First-principles data

In experiments on CuGaS2 (I-42d), the band gap is 2.53 eV (with an exciton binding energy of 29 meV added, extrapolated to 0 K, by photoluminescence, on a single crystal). chalcopyrite copper gallium sulfide was studied in vdW-DF3-opt1, where its calculated largest Eg near the Fermi energy equals 0.717 eV and its calculated energy gap between occupied and unoccupied states equals 0.717 eV.